PBEsol run on K₂BeGeTe₄ (space group I4̄) finished: effective mass of electrons = 3.23 m0
PBEsol run on CsRbCa₂Sb₂ (space group P4mm), lattice fixed to that of CsRbCa₂Bi₂ finished: static dielectric constant ε0 = 13
HSE06 run on tin dioxide (space group C2/m) finished: calculated direct gap Eg,dir = 3.617 eV; vs measured: SnO2 (P42/mnm): band gap = 3.6 eV (300 K, optical)
PBEsol run on KIrSe₂ (space group R3m) (remark: doubtful) finished: static dielectric constant ε0 = 12
PBEsol run on Mg₂Cu₂AsP (space group Imma) finished: atomic volume = 16 Å3/atom
HSE06 run on HfO2 (space group P42/nmc) finished: calculated Eg = 6.4 eV; vs measured: HfO2 (phase not stated): band gap = 5.9 eV
HSE06 run on Si₃CN₄ (space group Pm) finished: calculated Eg = 2.0 eV
LDA run on Ga₂AlBAs₄ (space group P4̄2m) finished: elastic stiffness constant C13 = 63.05 GPa, elastic stiffness constant C33 = 131.1 GPa, elastic stiffness constant C44 = 65.83 GPa, νH = 0.251, Vickers hardness (empirical model) = 7.935 GPa, polycrystalline longitudinal sound velocity = 5.628 km/s
HSE06 run on Zn₃Pt₆CoNi₂ (space group C2/m) (remark: doubtful) finished: formation enthalpy = -0.6 eV/atom
HSEsol run on MgPtPdSi (space group F-43m) finished: electronic DOS in a window of about ±0.2 eV centered on the Fermi energy = 0.299 states/eV per atom, average band velocity magnitude at EF = 10.60 10⁵ m/s, isotropic shear modulus μ (Hill approximation) = 32.19 GPa, Hill Young's modulus EH = 90.95 GPa, elastic stiffness constant C11 = 201.0 GPa, elastic stiffness constant C12 = 160.0 GPa
r²SCAN run on SrZrSeO₆ (space group P312), lattice fixed to that of SrZrTeO₆ (remark: without LO-TO splitting) finished: ω_max(Γ) = 643 cm⁻¹
PBEsol run on IrO2 (space group P42/mnm), +2% uniaxial strain along [100] (remark: without LO-TO splitting) finished: ω_max(Γ) = 747 cm⁻¹; vs measured: unstrained IrO2 (rutile, P42/mnm): highest zone-centre phonon = 752 cm⁻¹ (Raman scattering)
HISS run on Sr₂MgZn (space group P4/mmm), +1.12% shear deformation between [100] and [001] finished: electronic DOS in a window of about ±0.2 eV centered on the Fermi energy = 0.680 states/eV per atom, average band velocity magnitude at EF = 4.431 10⁵ m/s, strain-induced change in total energy = 0.288 meV per atom, shear stress σs = 0.248 GPa
r²SCAN run on InGa₃AsBi₃ (space group Amm2), +0.5% biaxial strain parallel to (001) finished: lattice parameter a = 4.473 angstrom, b-axis length = 8.929 angstrom, cell length c = 12.51 angstrom, density = 6.819 g/cm³, nearest-neighbor distance averaged over all atoms = 2.634 angstrom, shortest bond length from Ga to its first coordination sphere = 2.512 angstrom
r²SCAN run on ZrAu₂In (space group Pmmm), lattice fixed to that of ZrIr₂In finished: electronic DOS in a window of about ±0.2 eV centered on the Fermi energy = 0.519 states/eV per atom, average band velocity magnitude at EF = 5.828 10⁵ m/s, ħω_p (directional average) = 5.989 eV, (ρλ)_avg over directions = 9.700 10⁻¹⁶ Ω m²
LDA run on CsKIn₂O₂ (space group Cm) finished: lowest zone-center optical phonon frequency (negative if imaginary) = 59.46 cm⁻¹